Computed values

Within PBE, rhombohedral Sr3ZnPtO6 [R-3c, #167] is found to have a mass per unit volume of 6.648 g cm⁻³, a mean distance to the closest neighbouring atom of 2.186 Å, an a-axis length of 9.691 Å, a lattice parameter c of 11.41 Å and an average Zn-site bond length (6 nearest neighbors) of 2.227 Å. As measured, it has a = 9.627, c = 11.229 Å (single crystal, 293 K, single-crystal diffraction).
monoclinic GaAlS3 [Cm, #8] was studied in HSE06@PBE, where its theoretical direct band gap equals 2.351 eV.